DFT results

| compound | space group | system | functional | result | experimental value |
|---|---|---|---|---|---|
| InSiTe₃ | No. 12 | - | HSE06+D3 | cell length a 7.044 Å; cell length b 12.21 Å; c lattice constant 7.778 Å; theoretical density 5.473 g cm⁻³; avg. NN distance rNN 2.561 Å; β (conventional cell) 107.4 ° | - |
| Hf₂Co₃Ge | - | (10-10) slab, about 9 Å thick (on the ordered crystal's own axes) | GGA-PBEsol | cell length a 4.964 Å; cell length b 7.618 Å; avg. NN distance rNN 2.481 Å; thickness between the outermost atoms 7.276 Å | - |
| SiBiSe₃ | No. 148 | In on the Si site, 1 in 6 | r2SCAN+D3(BJ) | cell length a 6.827 Å; c lattice constant 20.45 Å; average distance from the dopant site to its 4 nearest neighbors 2.581 Å; relative change in volume per atom 0.713 % | - |
| Ca₅TaN₄F₂ | No. 38 | - | r²SCAN | cell length a 6.994 Å; cell length b 9.611 Å; c lattice constant 5.784 Å | - |
| Mg₂Rh₅GaB₂ | No. 127 | Al on the B site, 1 in 8 | r²SCAN | cell length a 9.387 Å; c lattice constant 2.942 Å; average distance from the dopant site to its 6 nearest neighbors 2.319 Å; relative change in volume per atom 2.215 % | - |
| V₅Al₄ | No. 139 | Nb on the vanadium site (next to 6 Al and 6 V), 1 in 15 | r²SCAN | cell length a 8.706 Å; c lattice constant 3.401 Å; average distance from the dopant site to its 12 nearest neighbors 2.764 Å; relative change in volume per atom 1.567 % | - |
| PdSeO₃ | - | 2D form | r²SCAN | cell length a 6.584 Å; cell length b 7.146 Å; thickness between the outermost atoms 4.380 Å | - |
| SrMnGe | P4/nmm | - | GGA-PBEsol | cell length a 3.972 Å; c lattice constant 9.024 Å; theoretical density 5.019 g cm⁻³; avg. NN distance rNN 2.662 Å; shortest nearest-neighbor distance 2.420 Å | a = 4.381 Å (powder, neutron diffraction at low temperature) |
| Sr3Ga3Ge2TaO14 | P321 | Si substituting for Ga, 1 in 6 | r²SCAN | cell length a 8.355 Å; c lattice constant 5.157 Å; average distance from the dopant site to its 4 nearest neighbors 1.648 Å; relative change in volume per atom -0.290 % | - |
| LaAu2ZnGa | I-4m2 | - | r²SCAN | cell length a 4.358 Å; c lattice constant 11.07 Å | - |
| HfPd5Al | P4/mmm | Pt substituting for Pd (12-fold site), 1 in 20 | r²SCAN | cell length a 4.005 Å; c lattice constant 6.943 Å; average distance from the dopant site to its 12 nearest neighbors 2.818 Å; relative change in volume per atom 0.095 % | - |
| HfV6P4 | P-6m2 | - | r²SCAN | cell length a 7.236 Å; c lattice constant 3.259 Å | - |